Relaxed structures from a DFT study of Ce on Si's site in ZrSiO4 (I41/amd)

They can include metastable forms and reference structures, such as a clean host or a free molecule. Learned potentials proposed many of the starting structures, and made any amorphous part.

A periodic cell (CeO64Si15Zr16), relaxed in HSE06:
96
Lattice="6.6226 -6.6226 5.988 6.6226 6.6226 5.988 -6.6226 -6.6226 5.988" pbc="T T T"
O -1.208 -1.616 2.653
O 1.226 -1.596 2.7
Si -0.012 -1.651 3.746
O 1.419 1.245 3.724
Zr 3.435 1.599 3.896
O 3.311 -2.899 4.18
O 3.404 -0.48 4.161
O -0.012 -2.901 4.793
O -0.095 -0.508 4.902
Zr -0.004 -4.974 5.239
Si 3.294 -1.675 5.239
O 4.461 -5.063 5.575
O 2.069 -4.979 5.685
O -4.587 -4.909 5.727
O -2.119 -4.946 5.683
O 4.589 1.638 5.722
O 2.147 1.702 5.823
O 2.069 -1.659 6.296
O 4.488 -1.565 6.318
Zr 6.568 -1.537 6.584
Si 3.319 -4.98 6.731
Zr -0.02 -1.7 6.727
Zr 6.621 5.065 6.706
Si -3.327 -4.997 6.752
O 6.213 -3.552 6.759
Si 3.38 1.667 6.824
O 6.631 -6.169 6.947
O -0.004 -6.188 7.137
O -0.003 -3.771 7.138
O 6.647 0.474 7.165
O 6.639 2.908 7.175
O -3.304 -6.217 7.807
O 3.356 -6.177 7.824
O 3.374 -3.743 7.777
O -3.508 -3.816 7.88
O 3.352 0.444 7.883
O 3.406 2.888 7.88
Zr -3.315 -8.292 8.229
Zr 3.334 -8.258 8.233
Si 0.043 -4.979 8.225
Ce 7.107 -4.496 8.23
Zr 3.3 -1.661 8.237
Si 6.614 1.695 8.241
O -1.21 -8.237 8.583
O 1.235 -8.19 8.588
O 7.775 -1.862 8.586
O -1.245 -1.724 8.634
O 1.205 -1.703 8.618
O 5.373 -1.645 8.66
O 1.256 -4.952 9.291
O -1.178 -4.948 9.301
O 5.404 1.647 9.329
O 7.822 1.653 9.328
O 5.429 -4.955 9.516
Si 0.012 -8.213 9.642
Si -0.01 -1.69 9.688
Si 6.595 -1.674 9.714
Zr 9.892 1.634 9.738
Zr 3.416 -4.97 9.759
Zr 3.308 1.666 9.759
O 3.299 -2.87 10.14
O 9.869 -0.489 10.115
O 3.294 -9.489 10.152
O 3.322 -7.062 10.172
O 9.939 -2.908 10.164
O 3.272 -0.428 10.183
O 0.041 -9.447 10.643
O -0.013 -7.005 10.745
O 6.679 -2.929 10.745
O -0.016 -0.445 10.699
O 0.005 -2.869 10.798
O 6.65 -0.465 10.781
Zr -0.077 -11.603 11.121
Si 3.289 -8.286 11.231
Zr 0.067 -4.904 11.227
Si 3.303 -1.666 11.227
Si 9.928 -1.68 11.223
Zr 6.613 -5.044 11.331
O 2.102 -4.962 11.655
O 4.525 -4.989 11.754
O 2.061 -8.277 12.289
O 4.48 -8.343 12.339
O 2.098 -1.674 12.314
O 4.541 -1.692 12.271
O 8.726 -1.676 12.303
O 11.153 -1.647 12.281
Zr 6.635 -1.661 12.695
Si 3.281 -4.98 12.765
O 6.619 -6.217 13.188
O 6.624 -3.749 13.158
O 3.242 -6.213 13.819
O 3.27 -3.765 13.834
Zr 3.295 -8.297 14.221
Si 6.624 -4.969 14.221
O 5.375 -4.977 15.252
O 7.843 -4.965 15.285

A periodic cell (CeO64Si15Zr16, charge -1, net moment 1 μB), relaxed in HSE06 with forces of up to 0.28 eV/Å left:
96
Lattice="6.6226 -6.6226 5.988 6.6226 6.6226 5.988 -6.6226 -6.6226 5.988" pbc="T T T"
O -1.205 -1.611 2.654
O 1.236 -1.596 2.716
Si -0.011 -1.652 3.747
O 1.455 1.145 3.818
Zr 3.396 1.59 3.935
O 3.455 -0.503 4.147
O 3.318 -2.911 4.194
O -0.01 -2.91 4.787
O -0.135 -0.53 4.916
Zr -0.003 -4.974 5.239
Si 3.294 -1.674 5.238
O 4.44 -5.099 5.559
O 2.061 -4.979 5.69
O -4.573 -4.898 5.726
O -2.111 -4.948 5.682
O 4.593 1.638 5.739
O 2.154 1.772 5.882
O 2.057 -1.648 6.28
O 4.464 -1.518 6.331
Zr 6.558 -1.579 6.546
Si 3.318 -4.979 6.73
O 6.115 -3.515 6.668
Zr -0.025 -1.701 6.728
Zr 6.622 5.1 6.701
Si -3.316 -4.995 6.755
O 6.611 -6.173 6.931
Si 3.399 1.686 6.851
O -0.01 -6.183 7.134
O -0.01 -3.77 7.141
O 6.64 0.468 7.159
O 6.642 2.908 7.177
O -3.31 -6.227 7.791
O 3.362 -6.174 7.821
O 3.37 -3.733 7.762
O -3.471 -3.811 7.876
O 3.353 0.456 7.899
O 3.445 2.902 7.907
Zr -3.31 -8.288 8.231
Zr 3.346 -8.246 8.233
Si 0.035 -4.978 8.233
Ce 7.171 -4.433 8.224
Zr 3.304 -1.656 8.234
Si 6.614 1.686 8.231
O -1.198 -8.235 8.565
O 1.249 -8.152 8.561
O 7.78 -1.824 8.588
O -1.24 -1.722 8.632
O 1.206 -1.707 8.615
O 5.362 -1.648 8.676
O -1.183 -4.953 9.306
O 1.256 -4.95 9.289
O 5.41 1.64 9.331
O 7.822 1.644 9.324
O 5.425 -4.976 9.532
Si 0.03 -8.194 9.615
Si -0.008 -1.686 9.688
Si 6.596 -1.665 9.71
Zr 9.89 1.63 9.736
Zr 3.452 -4.968 9.762
Zr 3.307 1.67 9.773
O 3.295 -2.868 10.138
O 9.868 -0.489 10.111
O 3.3 -9.484 10.158
O 3.322 -7.062 10.175
O 9.935 -2.9 10.159
O 3.269 -0.427 10.188
O 0.105 -9.44 10.584
O -0.014 -7.001 10.728
O 6.692 -2.92 10.742
O -0.015 -0.437 10.684
O 0.007 -2.864 10.796
O 6.648 -0.459 10.782
Zr -0.091 -11.571 11.147
Si 3.292 -8.283 11.235
Zr 0.067 -4.905 11.227
Si 3.301 -1.667 11.226
Si 9.93 -1.677 11.218
Zr 6.643 -5.059 11.311
O 2.107 -4.961 11.656
O 4.532 -4.987 11.768
O 2.068 -8.279 12.293
O 4.48 -8.345 12.343
O 2.101 -1.676 12.315
O 4.541 -1.695 12.265
O 8.731 -1.67 12.297
O 11.152 -1.649 12.277
Zr 6.639 -1.663 12.681
Si 3.284 -4.977 12.765
O 6.632 -6.214 13.191
O 6.628 -3.74 13.159
O 3.246 -6.21 13.821
O 3.266 -3.763 13.837
Zr 3.294 -8.297 14.22
Si 6.631 -4.961 14.22
O 5.379 -4.965 15.25
O 7.851 -4.961 15.284

A periodic cell (CeO64Si15Zr16, charge +1, net moment 1 μB), relaxed in HSE06 with forces of up to 0.11 eV/Å left:
96
Lattice="6.6226 -6.6226 5.988 6.6226 6.6226 5.988 -6.6226 -6.6226 5.988" pbc="T T T"
O -1.214 -1.617 2.655
O 1.216 -1.583 2.688
Si -0.014 -1.644 3.745
O 1.4 1.273 3.685
Zr 3.494 1.621 3.846
O 3.307 -2.88 4.17
O 3.375 -0.451 4.17
O -0.01 -2.888 4.797
O -0.068 -0.485 4.89
Zr -0.003 -4.97 5.239
Si 3.303 -1.663 5.239
O 4.481 -5.035 5.587
O 2.079 -4.977 5.681
O -4.598 -4.918 5.731
O -2.121 -4.945 5.678
O 4.582 1.647 5.705
O 2.122 1.665 5.77
O 2.087 -1.658 6.308
O 4.516 -1.593 6.308
Zr 6.588 -1.477 6.631
Si -3.328 -4.991 6.745
Si 3.323 -4.98 6.733
Zr -0.011 -1.697 6.721
Zr 6.617 5.038 6.711
O 6.237 -3.57 6.797
Si 3.355 1.656 6.793
O 6.625 -6.153 6.965
O 0.009 -6.19 7.141
O 0.012 -3.77 7.132
O 6.65 0.498 7.172
O 6.64 2.92 7.173
O -3.296 -6.2 7.82
O 3.351 -6.18 7.823
O 3.383 -3.751 7.791
O -3.508 -3.809 7.874
O 3.352 0.439 7.86
O 3.366 2.878 7.852
Zr -3.317 -8.29 8.231
Zr 3.323 -8.266 8.233
Si 0.066 -4.976 8.215
Ce 7.061 -4.532 8.233
Zr 3.3 -1.661 8.235
Si 6.614 1.72 8.251
O -1.217 -8.239 8.607
O 1.223 -8.223 8.614
O 7.78 -1.857 8.592
O -1.24 -1.731 8.632
O 1.207 -1.702 8.619
O 5.39 -1.638 8.647
O 1.266 -4.95 9.293
O -1.156 -4.94 9.294
O 5.4 1.664 9.325
O 7.819 1.667 9.334
O 5.437 -4.963 9.501
Si 0.001 -8.235 9.674
Si -0.009 -1.697 9.685
Si 6.599 -1.673 9.721
Zr 9.892 1.645 9.745
Zr 3.313 1.665 9.742
Zr 3.384 -4.972 9.754
O 3.291 -9.493 10.149
O 3.308 -2.87 10.143
O 9.879 -0.484 10.121
O 3.319 -7.06 10.17
O 9.938 -2.909 10.164
O 3.28 -0.427 10.174
O 0.011 -9.466 10.699
O 6.67 -2.94 10.739
O -0.017 -0.456 10.708
O -0.009 -7.008 10.761
O 0.006 -2.872 10.799
O 6.646 -0.465 10.788
Zr -0.061 -11.642 11.094
Si 3.289 -8.287 11.229
Zr 0.069 -4.899 11.227
Si 3.306 -1.66 11.227
Si 9.925 -1.678 11.226
Zr 6.57 -5.027 11.36
O 2.095 -4.961 11.655
O 4.511 -4.983 11.746
O 2.059 -8.273 12.291
O 4.483 -8.333 12.333
O 2.096 -1.66 12.311
O 4.539 -1.685 12.281
O 8.719 -1.675 12.306
O 11.152 -1.649 12.284
Zr 6.632 -1.654 12.712
Si 3.27 -4.975 12.768
O 6.604 -6.216 13.187
O 6.614 -3.752 13.159
O 3.237 -6.207 13.822
O 3.264 -3.76 13.835
Zr 3.303 -8.286 14.221
Si 6.617 -4.972 14.221
O 5.374 -4.984 15.256
O 7.838 -4.977 15.283

A periodic cell (CeO64Si15Zr16, charge -4), relaxed in HSE06 with forces of up to 0.18 eV/Å left:
96
Lattice="6.6226 -6.6226 5.988 6.6226 6.6226 5.988 -6.6226 -6.6226 5.988" pbc="T T T"
O -1.215 -1.608 2.656
O 1.234 -1.632 2.738
Si -0.025 -1.654 3.753
O 1.34 1.072 3.758
Zr 3.328 1.554 3.791
O 3.413 -0.561 4.129
O 3.312 -2.964 4.218
O -0.027 -2.919 4.779
O -0.208 -0.545 4.916
Zr 0.002 -4.965 5.238
Si 3.263 -1.708 5.241
O 4.42 -5.185 5.559
O -2.087 -5.012 5.641
O 2.048 -4.997 5.699
O -4.529 -4.87 5.742
O 4.572 1.667 5.732
O 2.099 1.759 5.853
O 2.006 -1.659 6.261
O 4.408 -1.555 6.352
Si -3.26 -5.036 6.747
Si 3.315 -4.996 6.724
O 6.023 -3.63 6.71
Zr 6.529 -1.645 6.69
Zr 6.634 5.144 6.723
Zr -0.077 -1.682 6.752
Si 3.362 1.687 6.8
O 6.747 -6.164 7.012
O -0.01 -3.78 7.145
O 6.595 0.513 7.137
O 0.005 -6.193 7.155
O 6.648 2.948 7.195
O 3.335 -3.737 7.741
O -3.244 -6.289 7.763
O 3.361 -6.185 7.821
O -3.203 -3.838 7.832
O 3.325 0.462 7.873
O 3.4 2.901 7.878
Zr 3.339 -8.255 8.233
Si 0.055 -4.984 8.249
Ce 7.486 -4.095 8.226
Zr 3.271 -1.658 8.216
Si 6.609 1.708 8.218
Zr -3.311 -8.323 8.25
O -1.19 -8.267 8.595
O 1.25 -8.19 8.586
O -1.222 -1.724 8.636
O 1.207 -1.689 8.637
O 7.753 -1.546 8.641
O 5.303 -1.594 8.707
O -1.14 -4.999 9.33
O 1.295 -4.945 9.272
O 7.813 1.644 9.322
O 5.397 1.659 9.31
O 5.429 -4.842 9.454
Si 0.037 -8.231 9.667
Zr 3.493 -4.957 9.744
Si -0.019 -1.697 9.705
Si 6.555 -1.606 9.723
Zr 9.909 1.576 9.711
Zr 3.292 1.667 9.746
O 3.31 -9.487 10.147
O 3.283 -2.859 10.133
O 9.873 -0.489 10.141
O 3.325 -7.068 10.161
O 9.902 -2.916 10.174
O 3.249 -0.419 10.2
O 0.113 -9.495 10.61
O 0.017 -7.021 10.733
O 6.721 -2.875 10.728
O -0.029 -0.456 10.722
O 0.014 -2.881 10.798
O 6.577 -0.433 10.829
Si 3.284 -8.283 11.233
Zr 6.637 -5.06 11.198
Zr 0.029 -4.945 11.229
Si 3.3 -1.669 11.227
Si 9.928 -1.691 11.217
Zr -0.093 -11.577 11.258
O 2.092 -4.954 11.655
O 4.516 -4.996 11.733
O 2.06 -8.303 12.275
O 4.485 -8.34 12.31
O 2.11 -1.685 12.322
O 4.549 -1.72 12.255
O 8.727 -1.662 12.306
O 11.144 -1.649 12.289
Si 3.274 -4.986 12.75
Zr 6.635 -1.678 12.71
O 6.623 -6.216 13.189
O 6.619 -3.733 13.168
O 3.245 -6.191 13.817
O 3.28 -3.761 13.817
Zr 3.225 -8.364 14.217
Si 6.626 -4.966 14.222
O 5.375 -4.97 15.251
O 7.859 -4.977 15.276

A periodic cell (CeO64Si15Zr16, charge -4, net moment 4 μB), relaxed in HSE06 with forces of up to 0.16 eV/Å left:
96
Lattice="6.6226 -6.6226 5.988 6.6226 6.6226 5.988 -6.6226 -6.6226 5.988" pbc="T T T"
O -1.213 -1.603 2.655
O 1.228 -1.633 2.73
Si -0.025 -1.651 3.752
O 1.324 1.056 3.796
Zr 3.363 1.57 3.837
O 3.397 -0.565 4.129
O 3.304 -2.965 4.214
O -0.026 -2.919 4.775
O -0.211 -0.553 4.926
Zr 0.007 -4.963 5.239
Si 3.259 -1.711 5.239
O 4.416 -5.181 5.552
O -2.079 -5.021 5.63
O 2.05 -4.996 5.703
O -4.524 -4.901 5.694
O 4.577 1.68 5.743
O 2.098 1.766 5.878
O 2.004 -1.666 6.263
O 4.404 -1.572 6.348
Zr 6.54 -1.608 6.64
Si -3.267 -5.044 6.72
Si 3.319 -4.995 6.725
O 6.022 -3.644 6.681
Zr 6.631 5.144 6.715
Zr -0.07 -1.69 6.755
Si 3.366 1.691 6.813
O 6.734 -6.168 6.987
O 0.001 -3.78 7.134
O 6.623 0.526 7.142
O 0.004 -6.192 7.157
O 6.654 2.954 7.197
O 3.337 -3.741 7.748
O -3.287 -6.283 7.75
O 3.367 -6.182 7.823
O -3.275 -3.863 7.804
O 3.337 0.459 7.875
O 3.404 2.903 7.888
Zr 3.339 -8.253 8.233
Si 0.063 -4.978 8.242
Ce 7.409 -4.181 8.228
Zr 3.282 -1.663 8.211
Si 6.614 1.717 8.223
Zr -3.316 -8.31 8.254
O -1.194 -8.255 8.591
O 1.25 -8.187 8.578
O -1.2 -1.741 8.63
O 1.224 -1.693 8.64
O 5.309 -1.635 8.716
O 7.729 -1.622 8.662
O -1.128 -4.969 9.324
O 1.301 -4.939 9.269
O 5.401 1.658 9.309
O 7.812 1.654 9.333
O 5.426 -4.858 9.48
Si 0.038 -8.226 9.653
Si -0.004 -1.698 9.702
Si 6.548 -1.613 9.746
Zr 9.902 1.584 9.712
Zr 3.294 1.664 9.747
Zr 3.491 -4.961 9.752
O 3.318 -9.486 10.149
O 3.283 -2.866 10.138
O 9.873 -0.469 10.147
O 3.33 -7.067 10.157
O 9.932 -2.891 10.18
O 3.26 -0.428 10.191
O 0.115 -9.495 10.587
O 0.026 -7.015 10.723
O -0.03 -0.452 10.709
O 0.026 -2.878 10.803
O 6.691 -2.871 10.771
O 6.571 -0.427 10.835
Zr -0.107 -11.569 11.223
Si 3.295 -8.281 11.234
Zr 6.644 -5.077 11.235
Zr 0.035 -4.935 11.227
Si 3.299 -1.671 11.227
Si 9.934 -1.675 11.22
O 4.517 -4.999 11.745
O 2.092 -4.944 11.651
O 2.08 -8.281 12.274
O 4.501 -8.342 12.306
O 2.103 -1.686 12.316
O 4.541 -1.71 12.262
O 8.728 -1.65 12.304
O 11.148 -1.64 12.297
Zr 6.633 -1.675 12.708
Si 3.271 -4.974 12.752
O 6.62 -6.216 13.19
O 6.612 -3.734 13.173
O 3.228 -6.169 13.825
O 3.276 -3.745 13.814
Zr 3.249 -8.344 14.22
Si 6.625 -4.967 14.221
O 5.377 -4.971 15.253
O 7.857 -4.982 15.269

A periodic cell (CeO64Si15Zr16, charge -3, net moment 3 μB), relaxed in HSE06 with forces of up to 0.12 eV/Å left:
96
Lattice="6.6226 -6.6226 5.988 6.6226 6.6226 5.988 -6.6226 -6.6226 5.988" pbc="T T T"
O -1.204 -1.599 2.66
O 1.243 -1.611 2.722
Si -0.006 -1.638 3.747
O 1.435 1.235 3.733
Zr 3.384 1.576 3.916
O 3.325 -2.939 4.213
O 3.408 -0.518 4.159
O -0.023 -2.892 4.786
O -0.107 -0.499 4.893
Zr -0.009 -4.949 5.249
Si 3.272 -1.697 5.251
O 4.393 -5.227 5.531
O -2.109 -4.963 5.669
O 2.036 -4.985 5.704
O -4.557 -4.901 5.726
O 4.583 1.625 5.736
O 2.142 1.691 5.864
O 2.019 -1.673 6.276
O 4.412 -1.524 6.36
O 5.922 -3.613 6.578
Zr 6.545 -1.593 6.639
Si 3.312 -5.003 6.718
Zr 6.63 5.144 6.705
Si -3.302 -5.057 6.754
Zr -0.054 -1.682 6.751
Si 3.389 1.659 6.84
O 6.678 -6.157 6.97
O -0.013 -3.772 7.149
O -0.023 -6.182 7.156
O 6.632 0.526 7.154
O 6.641 2.949 7.189
O -3.262 -6.317 7.747
O 3.361 -6.184 7.826
O 3.344 -3.754 7.752
O -3.405 -3.921 7.903
O 3.355 0.448 7.909
O 3.414 2.892 7.879
Ce 7.258 -4.19 8.131
Zr -3.302 -8.318 8.248
Zr 3.345 -8.253 8.227
Si 0.036 -4.976 8.247
Zr 3.284 -1.672 8.223
Si 6.609 1.722 8.232
O -1.185 -8.271 8.6
O 1.258 -8.147 8.56
O -1.198 -1.732 8.622
O 1.228 -1.695 8.637
O 5.313 -1.665 8.72
O 7.725 -1.675 8.659
O -1.176 -4.977 9.324
O 1.266 -4.949 9.286
O 5.397 1.667 9.325
O 7.807 1.675 9.338
O 5.446 -4.881 9.499
Si 0.061 -8.231 9.647
Zr 3.481 -4.964 9.741
Si -0.004 -1.704 9.694
Si 6.552 -1.616 9.749
Zr 9.887 1.579 9.713
Zr 3.288 1.666 9.77
O 3.3 -9.482 10.135
O 3.282 -2.875 10.14
O 9.85 -0.503 10.132
O 3.343 -7.061 10.157
O 9.93 -2.946 10.213
O 3.274 -0.427 10.213
O 0.205 -9.509 10.553
O 0.015 -7.022 10.725
O -0.024 -0.462 10.706
O 0.013 -2.888 10.794
O 6.683 -2.864 10.792
O 6.576 -0.418 10.828
Zr -0.131 -11.575 11.165
Si 3.3 -8.281 11.226
Zr 0.068 -4.933 11.238
Si 3.3 -1.68 11.234
Si 9.928 -1.689 11.223
Zr 6.644 -5.035 11.253
O 2.116 -4.953 11.644
O 4.538 -4.983 11.746
O 4.52 -8.353 12.282
O 2.091 -8.271 12.276
O 2.099 -1.697 12.315
O 4.542 -1.73 12.271
O 8.726 -1.668 12.304
O 11.148 -1.65 12.29
Zr 6.634 -1.661 12.708
Si 3.29 -4.971 12.755
O 6.614 -6.206 13.169
O 6.645 -3.743 13.159
O 3.247 -6.162 13.829
O 3.273 -3.746 13.819
Zr 3.251 -8.335 14.209
Si 6.631 -4.97 14.214
O 5.376 -4.961 15.24
O 7.86 -5.01 15.263

A periodic cell (CeO64Si15Zr16, charge -2), relaxed in HSE06:
96
Lattice="6.6226 -6.6226 5.988 6.6226 6.6226 5.988 -6.6226 -6.6226 5.988" pbc="T T T"
O -1.203 -1.612 2.661
O 1.249 -1.617 2.715
Si 0.001 -1.643 3.741
O 1.405 1.304 3.683
Zr 3.368 1.591 3.902
O 3.342 -2.919 4.221
O 3.387 -0.501 4.154
O -0.016 -2.89 4.791
O -0.088 -0.496 4.885
Zr -0.016 -4.955 5.244
Si 3.284 -1.673 5.256
O 4.376 -5.266 5.536
O 2.03 -4.974 5.701
O -4.567 -4.914 5.737
O -2.114 -4.943 5.683
O 4.572 1.634 5.728
O 2.14 1.673 5.838
O 2.034 -1.667 6.286
O 4.42 -1.469 6.367
O 5.834 -3.585 6.531
Zr 6.542 -1.663 6.647
Si 3.302 -5.008 6.723
Zr -0.024 -1.68 6.731
Zr 6.632 5.111 6.706
Si -3.312 -5.01 6.76
Si 3.378 1.655 6.834
O 6.644 -6.177 6.984
O -0.023 -6.18 7.148
O -0.023 -3.763 7.152
O 6.619 0.483 7.163
O 6.638 2.922 7.186
O -3.266 -6.24 7.795
O 3.347 -6.183 7.839
O 3.337 -3.75 7.751
O -3.461 -3.818 7.874
O 3.348 0.446 7.908
O 3.393 2.888 7.876
Ce 7.142 -4.23 8.078
Zr -3.296 -8.298 8.246
Zr 3.348 -8.258 8.231
Si 0.028 -4.975 8.244
Zr 3.301 -1.67 8.23
Si 6.603 1.693 8.231
O -1.181 -8.273 8.612
O 1.261 -8.154 8.553
O -1.233 -1.73 8.635
O 1.21 -1.7 8.627
O 5.402 -1.733 8.683
O 7.835 -1.728 8.674
O -1.194 -4.962 9.311
O 1.256 -4.95 9.287
O 7.812 1.649 9.329
O 5.394 1.66 9.331
O 5.428 -4.885 9.488
Si 0.073 -8.228 9.654
Zr 3.453 -4.97 9.75
Si -0.007 -1.713 9.7
Si 6.618 -1.64 9.745
Zr 9.888 1.61 9.734
Zr 3.28 1.667 9.767
O 3.294 -2.87 10.142
O 9.873 -0.505 10.096
O 3.307 -9.486 10.154
O 3.329 -7.066 10.18
O 9.956 -2.914 10.174
O 3.305 -0.436 10.193
O 0.248 -9.485 10.589
O 0.022 -7.017 10.727
O -0.036 -0.474 10.708
O 0.015 -2.899 10.793
O 6.707 -2.885 10.785
O 6.603 -0.433 10.808
Zr -0.123 -11.587 11.188
Si 3.294 -8.288 11.242
Zr 0.056 -4.953 11.243
Si 3.315 -1.674 11.235
Si 9.941 -1.679 11.216
Zr 6.638 -5.029 11.251
O 2.111 -4.965 11.656
O 4.537 -4.978 11.748
O 2.105 -8.295 12.333
O 4.507 -8.335 12.325
O 2.113 -1.672 12.318
O 4.548 -1.711 12.284
O 8.733 -1.655 12.287
O 11.152 -1.656 12.289
Zr 6.645 -1.662 12.712
Si 3.292 -4.973 12.757
O 6.604 -6.211 13.174
O 6.649 -3.746 13.155
O 3.267 -6.203 13.815
O 3.264 -3.759 13.83
Zr 3.301 -8.294 14.218
Si 6.623 -4.969 14.22
O 5.36 -4.947 15.235
O 7.851 -5.012 15.271

A periodic cell (CeO64Si15Zr16, charge -2), relaxed in HSE06:
96
Lattice="6.6226 -6.6226 5.988 6.6226 6.6226 5.988 -6.6226 -6.6226 5.988" pbc="T T T"
O -1.201 -1.603 2.66
O 1.25 -1.614 2.716
Si 0.001 -1.644 3.742
O 1.422 1.256 3.729
Zr 3.362 1.584 3.911
O 3.339 -2.927 4.215
O 3.404 -0.511 4.153
O -0.016 -2.895 4.789
O -0.092 -0.509 4.896
Zr -0.023 -4.955 5.249
Si 3.287 -1.684 5.253
O 4.377 -5.251 5.528
O 2.03 -4.974 5.7
O -4.583 -4.904 5.724
O -2.128 -4.939 5.687
O 4.578 1.633 5.731
O 2.142 1.682 5.862
O 2.036 -1.673 6.282
O 4.422 -1.504 6.366
O 5.873 -3.62 6.536
Zr 6.557 -1.607 6.604
Si 3.304 -5.005 6.722
Zr -0.021 -1.69 6.732
Zr 6.632 5.121 6.702
Si -3.335 -5.001 6.76
Si 3.388 1.657 6.841
O 6.648 -6.171 6.957
O -0.028 -6.183 7.146
O -0.025 -3.768 7.151
O 6.635 0.506 7.165
O 6.636 2.936 7.188
O -3.28 -6.236 7.792
O 3.345 -6.184 7.833
O 3.342 -3.753 7.757
O -3.478 -3.811 7.874
O 3.363 0.445 7.911
O 3.403 2.891 7.883
Zr -3.297 -8.294 8.244
Zr 3.35 -8.255 8.229
Si 0.021 -4.979 8.243
Ce 7.096 -4.257 8.15
Zr 3.308 -1.671 8.227
Si 6.605 1.71 8.235
O 1.261 -8.153 8.546
O -1.182 -8.275 8.604
O -1.233 -1.733 8.633
O 1.215 -1.702 8.625
O 5.406 -1.728 8.678
O 7.839 -1.732 8.68
O -1.196 -4.962 9.312
O 1.25 -4.949 9.287
O 5.396 1.666 9.335
O 7.81 1.659 9.336
O 5.407 -4.932 9.522
Si 0.071 -8.228 9.642
Si -0.005 -1.709 9.695
Si 6.618 -1.636 9.743
Zr 9.878 1.61 9.732
Zr 3.438 -4.973 9.759
Zr 3.285 1.67 9.771
O 3.298 -2.87 10.141
O 9.875 -0.508 10.095
O 3.31 -9.481 10.155
O 3.332 -7.065 10.172
O 9.955 -2.919 10.175
O 3.308 -0.434 10.193
O 0.241 -9.49 10.571
O 0.026 -7.015 10.716
O -0.031 -0.464 10.696
O 0.015 -2.891 10.793
O 6.697 -2.888 10.779
O 6.601 -0.431 10.807
Zr -0.135 -11.578 11.146
Si 3.307 -8.28 11.24
Zr 0.052 -4.942 11.24
Si 3.314 -1.672 11.233
Si 9.941 -1.683 11.214
Zr 6.64 -5.047 11.271
O 2.106 -4.961 11.657
O 4.533 -4.981 11.764
O 2.125 -8.256 12.329
O 4.518 -8.339 12.323
O 2.112 -1.67 12.314
O 4.546 -1.71 12.284
O 8.731 -1.658 12.281
O 11.151 -1.654 12.287
Zr 6.643 -1.664 12.706
Si 3.285 -4.972 12.762
O 6.605 -6.218 13.177
O 6.648 -3.747 13.153
O 3.261 -6.198 13.824
O 3.257 -3.757 13.834
Zr 3.301 -8.294 14.211
Si 6.628 -4.971 14.211
O 5.369 -4.952 15.236
O 7.855 -5.012 15.261

A periodic cell (CeO64Si15Zr16, charge +2), relaxed in DD-RSH-CAM with forces of up to 0.24 eV/Å left:
96
Lattice="6.6226 -6.6226 5.988 6.6226 6.6226 5.988 -6.6226 -6.6226 5.988" pbc="T T T"
O -1.205 -1.603 2.675
O 1.205 -1.595 2.673
Si 0.001 -1.633 3.749
Zr 3.344 1.626 3.825
O 3.35 -2.868 4.192
O 3.341 -0.455 4.187
O 0.005 -2.861 4.815
O 0 -0.469 4.861
Zr 0.005 -4.961 5.276
Si 3.353 -1.658 5.263
O -4.533 -5.042 5.627
O 4.55 -5.017 5.639
O -2.106 -4.969 5.694
O 2.118 -4.972 5.692
O 4.565 1.647 5.701
O 2.141 1.631 5.761
O 2.143 -1.684 6.339
O 4.571 -1.58 6.337
Si -3.341 -5.005 6.737
Si 3.347 -5.002 6.74
Zr 0.006 -1.705 6.698
Zr 6.623 5.018 6.739
Zr 6.625 -1.264 6.846
Si 3.361 1.647 6.797
O 6.626 -6.09 6.948
O 0.005 -3.798 7.148
O 0.007 -6.215 7.169
O 6.624 0.632 7.23
O 6.627 2.989 7.198
O -3.314 -6.19 7.834
O 3.321 -6.191 7.833
O -3.497 -3.781 7.796
O 3.488 -3.781 7.804
O 3.396 0.43 7.864
O 3.362 2.859 7.865
Ce 6.624 -4.414 8.146
Zr -3.33 -8.278 8.248
Si 0.004 -5.001 8.231
Zr 3.287 -1.674 8.242
Zr 3.328 -8.28 8.253
Si 6.625 1.845 8.311
O 5.458 -1.788 8.639
O 7.788 -1.794 8.635
O -1.211 -1.748 8.616
O 1.216 -1.746 8.617
O -1.209 -8.272 8.659
O 1.208 -8.298 8.687
O -1.199 -4.981 9.312
O 1.204 -4.981 9.314
O 5.422 1.73 9.366
O 7.829 1.728 9.364
O 5.338 -5 9.527
O 7.912 -5.008 9.528
Si -0.012 -8.226 9.705
Si 0.002 -1.783 9.664
Zr 3.282 -4.995 9.811
Si 6.624 -1.672 9.78
Zr 3.339 1.652 9.761
Zr 9.913 1.653 9.758
O 3.341 -0.478 10.146
O 3.26 -9.492 10.193
O 3.298 -7.078 10.17
O 3.291 -2.885 10.162
O 9.955 -2.884 10.163
O 9.905 -0.477 10.151
O -0.214 -9.678 10.609
O 0.002 -0.574 10.717
O 0.002 -2.921 10.79
O 6.626 -2.91 10.792
O 6.626 -0.451 10.797
O 0.013 -7.113 10.852
Zr -0.003 -11.851 10.995
Zr 0.004 -4.881 11.209
Si 3.315 -1.675 11.239
Si 9.931 -1.676 11.242
Si 3.282 -8.272 11.255
Zr 6.627 -5.036 11.318
O 2.064 -4.974 11.688
O 4.489 -5.002 11.749
O 0.066 -9.869 11.983
O 4.493 -8.307 12.327
O 2.072 -8.172 12.331
O 4.527 -1.686 12.312
O 8.721 -1.688 12.321
O 2.096 -1.648 12.304
O 11.151 -1.648 12.304
Zr 6.622 -1.679 12.733
Si 3.268 -4.979 12.783
O 6.64 -6.241 13.134
O 6.616 -3.784 13.155
O 3.27 -3.764 13.849
O 3.225 -6.192 13.853
Zr 3.34 -8.293 14.23
Si 6.622 -5.023 14.174
O 5.395 -5.104 15.218
O 7.84 -5.049 15.235
